DFT results

* TaNbP2 (Imm2), -0.5% biaxial strain in the (010) plane: LDA lowest Γ-point phonon frequency excluding acoustic modes (imaginary reported as negative) 164.7 cm⁻¹
* cubic cadmium telluride, biaxially strained by +1% in the (110) plane: GGA-PBEsol lowest Γ-point phonon frequency excluding acoustic modes (imaginary reported as negative) 138.3 cm⁻¹
* Sn$_7$C (P$\bar{4}$3m): GGA-PBE lowest Γ-point phonon frequency excluding acoustic modes (imaginary reported as negative) 37.39 cm⁻¹
* tiemannite (mercuric selenide), biaxially strained by +1.2% in the (001) plane: PET-OMat-S (machine-learned potential) lowest Γ-point phonon frequency excluding acoustic modes (imaginary reported as negative) 109.8 cm⁻¹
* wurtzite InAs (P63mc): r2SCAN+D3(BJ)-ATM lowest Γ-point phonon frequency excluding acoustic modes (imaginary reported as negative) 41.12 cm⁻¹
* RuCuAl (F$\bar{4}$3m), +3% biaxial strain in (111), no Poisson relaxation: GGA-PBE lowest Γ-point phonon frequency excluding acoustic modes (imaginary reported as negative) 176.0 cm⁻¹
* cubic STO, +3% uniaxial deformation along [001], cell otherwise fixed: GGA-PBE lowest Γ-point phonon frequency excluding acoustic modes (imaginary reported as negative) -242.3 cm⁻¹
* ordered SnSe$_{0.5}$Te$_{0.5}$ (R$\bar{3}$m), cell parameters taken from Pb$_2$SeTe: GGA-PBEsol lowest Γ-point phonon frequency excluding acoustic modes (imaginary reported as negative) -49.38 cm⁻¹
* zinc telluride (P6$_4$22), biaxially strained by +1.5% in the (0001) plane: r²SCAN lowest Γ-point phonon frequency excluding acoustic modes (imaginary reported as negative) 52.29 cm⁻¹
* Cd2SSe (P4/mmm): r2SCAN+D4 lowest Γ-point phonon frequency excluding acoustic modes (imaginary reported as negative) 43.94 cm⁻¹
* TaRu3 (Pm-3m), on the lattice of TaCo3: MACE-MPA-0 (machine-learned potential) lowest Γ-point phonon frequency excluding acoustic modes (imaginary reported as negative) 183.6 cm⁻¹
* hexagonal germania: GGA-PBEsol lowest Γ-point phonon frequency excluding acoustic modes (imaginary reported as negative) 120.4 cm⁻¹, mean electronic dielectric constant ε$_∞$ 3.176, direction-averaged n(0) 1.782, signed birefringence (n$_ε$ − n$_ω$) 0.033 [experimental value: refractive index 1.708 (crystalline, 4-coordinated Ge, at 589 nm, mean over crystal directions if anisotropic), size of the birefringence 0.04 (hexagonal); GeO2 (P42/mnm): electronic permittivity 4.1 (in the basal plane)]
* alpha-quartz SiO2 (P3221), +2.4% biaxial strain in the (0001) plane, other dimensions held: GGA-PBE lowest Γ-point phonon frequency excluding acoustic modes (imaginary reported as negative) 68.74 cm⁻¹, mean electronic dielectric constant ε$_∞$ 2.360 [experimental value: unstrained SiO2 (α-quartz, P3121): electronic permittivity 2.4]
* B$_2$NP (Cmm2): optB88-vdW lowest Γ-point phonon frequency excluding acoustic modes (imaginary reported as negative) 43.65 cm⁻¹
* SnPtS4 (P-3m1): optB88-vdW lowest Γ-point phonon frequency excluding acoustic modes (imaginary reported as negative) 31.48 cm⁻¹
* Ag$_3$Cl$_2$Br (I4/mmm): GGA-PBE lowest Γ-point phonon frequency excluding acoustic modes (imaginary reported as negative) 12.45 cm⁻¹
* AgCuAl$_2$ (P3m1): SevenNet-0 (machine-learned potential) lowest Γ-point phonon frequency excluding acoustic modes (imaginary reported as negative) 65.88 cm⁻¹
* HfTa$_3$Si$_4$ (Pmma): MACE-MPA-0 (machine-learned potential) lowest Γ-point phonon frequency excluding acoustic modes (imaginary reported as negative) -71.85 cm⁻¹
* niobium disulphide, 2D slab: r²SCAN lowest Γ-point phonon frequency excluding acoustic modes (imaginary reported as negative) 213.8 cm⁻¹
* SrMgGe (F$\bar{4}$3m): SevenNet-l3i5 (machine-learned potential) lowest Γ-point phonon frequency excluding acoustic modes (imaginary reported as negative) 155.9 cm⁻¹
* ordered Sc$_{0.5}$Al$_{0.5}$N (Pna2$_1$): GGA-PBEsol lowest Γ-point phonon frequency excluding acoustic modes (imaginary reported as negative) 151.4 cm⁻¹, mean electronic dielectric constant ε$_∞$ 5.968, direction-averaged n(0) 2.443
* ordered In$_{0.5}$Al$_{0.5}$Sb (P$\bar{4}$m2), under uniaxial strain of +0.8% in the [001] direction: GGA-PBEsol lowest Γ-point phonon frequency excluding acoustic modes (imaginary reported as negative) 47.51 cm⁻¹
* calcium hydride bromide (P4/nmm), biaxially strained by -1% in the (001) plane: SevenNet-l3i5+D3(BJ) (machine-learned potential) lowest Γ-point phonon frequency excluding acoustic modes (imaginary reported as negative) 79.36 cm⁻¹
* AgCuNiSn (F-43m): PET-OMat-S (machine-learned potential) lowest Γ-point phonon frequency excluding acoustic modes (imaginary reported as negative) 107.3 cm⁻¹